First-principles data

CoPtNi3Al5 in I4mm (-3% (001) biaxial strain) was studied in CHGNet 0.3.0 (machine-learned potential), where its volume equals 12.4 Å³ per atom.

HgTe in P63/mmc (at 1 GPa) was studied in HISS (remark: doubtful: it relaxed to a cell whose proportions differ from the given one's by over 8%), where its calculated band gap equals 0.00 eV. As measured, HgTe (zincblende, F-43m) at ambient pressure has a band gap of 0.0 eV (298 K, zero-gap, direct).

Within PBEsol, In2NP in P3m1 (P3m1 ordering, 50% unlike pairs) is found to have an energy relative to the P3m1 order with 25% unlike pairs of 16.68 meV/atom.

Within r2SCAN, beta-CoGa (under uniaxial strain of +3.6% in the [001] direction) is found to have a mean Fermi velocity of 3.001 10⁵ m/s, an energy relative to the unstrained cell of 4.850 meV/atom and a uniaxial stress, positive in tension of 2.781 GPa.

Within PBEsol+DMFT, CaMo2O4 in I41/amd is found to have a largest lasting moment of a d shell in the paramagnet of 1.316 μB and a largest instantaneous moment of a d shell of 1.985 μB.

Within r2SCAN, MoN in Pnma is found to have a density of states within about 0.2 eV of the Fermi level of 0.360 states/eV per atom, a shear modulus (Hill average) of 222.2 GPa, a Young's modulus (Hill average) of 549.3 GPa, an energy relative to the P63/mmc structure of -13.58 meV/atom, a Poisson's ratio (Hill average) of 0.236 and a longitudinal speed of sound in a polycrystal of 8.438 km/s. In experiments on MoN (P63mc), the shear modulus is 190 GPa (ultrasonic sound velocities).

VPt2Se6 in P-3m1 (cell parameters taken from VPt2S6) was studied in r2SCAN+D3(BJ), where its mean distance to the nearest neighbour equals 2.464 Å and its mean distance from the Se site to its 3 nearest neighbours equals 2.464 Å.

Within HSE06, BaAgPO4 in P-42c is found to have a volume of 19.9 Å³ per atom.

CN2OS2 in P212121 was studied in rev-vdW-DF2, where its lattice constant a equals 4.171 Å, its lattice constant b equals 9.312 Å, its lattice constant c equals 10.65 Å, its density equals 1.930 g/cm³ and its mean distance to the nearest neighbour equals 1.419 Å.

Within PBEsol, Cd2SnGeP4 in Fmm2 is found to have a volume of 23.6 Å³ per atom.

ZnLa5S8 in I-4 was studied in r2SCAN, where its density equals 5.069 g/cm³, its mean distance to the nearest neighbour equals 2.865 Å, its lattice constant a equals 8.705 Å, its lattice constant c equals 8.787 Å and its mean distance from the Zn site to its 8 nearest neighbours equals 3.058 Å.

AuFeIBr3 in P1 was studied in rev-vdW-DF2, where its mean electron effective mass equals 2.84 electron masses.

Within HSE06+D3(BJ), C10H5FN2 in P-1 is found to have a lowest optical phonon at the zone centre (negative if imaginary) of 43.95 cm⁻¹.

Within PBEsol, Ti2Co3NiAl10 in Amm2 (+1.6% uniaxial strain along [010]) is found to have a volume of 13.6 Å³ per atom.

AgCu2Al4 in R-3m (external pressure of 4 GPa) was studied in OFR2, where its density of states within about 0.2 eV of the Fermi level equals 0.273 states/eV per atom.

HfNiGa2 in Cmcm was studied in PBEsol, where its bulk modulus equals 152 GPa.

Within PET-OMat-S (machine-learned potential), CrPt7 in Fm-3m is found to have a formation energy of -0.12 eV per atom.

Sc3Y2Ga2N7 in R3m was studied in r2SCAN, where its formation energy equals -1.50 eV per atom.

Within PBEsol, WIrCoCu in F-43m is found to have a density of 15.88 g/cm³, a mean distance to the nearest neighbour of 2.568 Å, a lattice constant a of 5.931 Å and a mean distance from the Ir site to its 8 nearest neighbours of 2.568 Å.

PbBiAsS5 in P-1 was studied in SevenNet-0 (machine-learned potential), where its volume equals 27.1 Å³ per atom.

Within TM, Ti2FeF9 in P-3m1 is found to have a density of states within about 0.4 eV of the Fermi level of 0.462 states/eV per atom, a spin polarisation near the Fermi level of -96.52 % and a largest spin moment on one atom of 3.717 μB.

CdSc2SnO6 in R3 (+0.5% uniaxial strain along [0001]) was studied in r2SCAN, where its volume equals 12.4 Å³ per atom.

Ag2HgSiSe2Te2 in Cm (Cm ordering, 50% unlike pairs) was studied in LDA (remark: doubtful: it includes the strain energy of another functional's geometry), where its energy relative to the Fmm2 order equals -4.805 meV/atom.

Within SCAN, Ca2Ag in P-62m (remark: doubtful: it includes the strain energy of another functional's geometry) is found to have an energy relative to the I4/mcm structure of -15.14 meV/atom.